First-principles data

Calculations on ordered Mg0.25Zn0.75Se (No. 215) with r2SCAN+rVV10 yield an energy of formation of -0.97 eV/atom.
With PBE+D3, we obtain for H3IO2 (P1) a density of 3.15 g/cm³.
With r2SCAN+U, we obtain for FeCrCl4 (P-1) a volume of 23.5 Å³/atom.
Calculations on hexagonal Mn3Ge (No. 194) with r2SCAN meta-GGA yield a largest atomic moment of 3.67 μB, a magnetisation of 0.56 T, a size of the spin polarisation at Fermi level of 27 % and a lead of parallel spins over the best other order of -88 meV per magnetic atom. When it is measured, the ordered moment is 2.2 μB (hexagonal, breathing kagome, for Mn, 10 K, polarized neutron diffraction). When Mn3Ge (D0_22, I4/mmm) is measured, the saturation magnetisation is 0.09 T (298 K).
With HSE06 hybrid DFT, we obtain for ordered Mg1.5Zn1.5N2 (No. 205) an energy of formation of -0.40 eV/atom.
With HSE06 hybrid DFT, we obtain for K2CaZrSe4 (No. 13) a calculated least direct gap of 2.37 eV.
With DFT (PBE), we obtain for Ba2GaTaO6 (No. 225) a calculated least direct gap of 3.97 eV.
With LDA against the same structure, we obtain for bismuth oxide (No. 45) (compare: structure) an energy in LDA above the lower structure in its try's report of 35 meV per atom.
With r2SCAN+rVV10, we obtain for Li2Ti2WOF14 (No. 9) a net moment of 0.00 μB/atom.
With r2SCAN meta-GGA, we obtain for CuSnTa2Se4 (No. 160) a density of 8.52 g/cm³, an energy above competing phases of 109 meV/atom, a cohesive energy of 4.74 eV/atom and a states at Fermi level of 0.17 per eV per atom.
Calculations on Gd4C2Cl5 (No. 71) with r2SCAN+rVV10 yield a net moment of 0.00 μB/atom.
Calculations on MgBe2As2 (No. 164) with HSE06 hybrid DFT yield a calculated least direct gap of 3.14 eV.
Calculations on cadmium indium sulfide (No. 227) with HSE06 hybrid DFT yield a calculated band gap of 2.24 eV. In the lab, CdIn2S4 (Fd-3m) shows a band gap of 2.3 eV (thiospinel, powder, UV-vis/NIR diffuse reflectance).
Calculations on Cs2SrCaBr6 (P21/c) with r2SCAN+rVV10 yield a net moment of 0.00 μB/atom.
With HSE06 hybrid DFT, we obtain for AgBe2InTe4 (No. 82) a calculated least direct gap of 1.66 eV.
With r2SCAN meta-GGA, we obtain for KCuZrSe3 (No. 63) an energy of formation of -1.33 eV/atom.
With r2SCAN meta-GGA, we obtain for Li3SrOsN3 (No. 148) a density of 5.81 g/cm³, an energy above competing phases of 20 meV/atom and a cohesive energy of 4.17 eV/atom.
With r2SCAN+rVV10, we obtain for Ca3Mg3N4 (Pm) a density of 2.95 g/cm³ and a cohesive energy of 4.08 eV/atom.
Calculations on Ag3Ga (P63/mmc) with r2SCAN meta-GGA yield a shear modulus of 18 GPa and a Young's modulus of 52 GPa.
Calculations on cesium hexafluorozirconate (No. 164) with DD-r2SCANH with spin-orbit coupling yield an excess of the least direct gap over the band gap by DD-r2SCANH of 0.00 eV.
With r2SCAN meta-GGA, we obtain for KCuCdSe2 (No. 119) a volume of 24.7 Å³/atom.
Calculations on ordered Na0.5Li0.5N3 (No. 12) (compare: mixture) with RPBE against the same mixture yield an energy in RPBE above the mixture of its competing phases of 51 meV per atom.
Calculations on Fe3NiRhIr3 (No. 160) with r2SCAN meta-GGA yield an energy of formation of -0.13 eV/atom.
Calculations on TlHg2AuO4 (I4/m) with rev-vdW-DF2 yield a volume of 18.5 Å³/atom.